DFT results

At the DSH level, MgZn₂O₃ [P3m1] (+2.4% uniaxial strain parallel to [112̄0]) shows a calculated smallest direct gap of 4.399 eV. In the lab, MgZn2O3 (alloy, P63mc) shows a band gap of 3.99 eV (film, optical transmission).
At the HSE06 hybrid DFT level, cadmium metastannate [R3̄c] (ε_biax = -2% in the (0001) plane) shows a calculated smallest direct gap of 2.656 eV and a 50th-percentile optical transition energy of 10.32 eV. In the lab, unstrained CdSnO3 (Pnma) shows a band gap of 3.0 eV (powder).